moganite (SiO2) / HSE06 hybrid DFT / calculated direct band gap 7.959 eV; vs measured: SiO2 (P42/mnm): optical gap = 8.75 eV (single crystal, 290 K, optical absorption threshold)
tetragonal Na2PdH4 (I4/mmm) / DFT (PBEsol) / E_f -0.28 eV/atom
tetragonal HfTi2Ru3 (P4/mmm) / DFT (PBEsol) / frequency of the lowest Γ-point optical mode (negative values denote imaginary frequencies) 91.49 1/cm
tetragonal TiPtPd2 (P4/mmm) / r2SCAN meta-GGA / E_f -0.77 eV/atom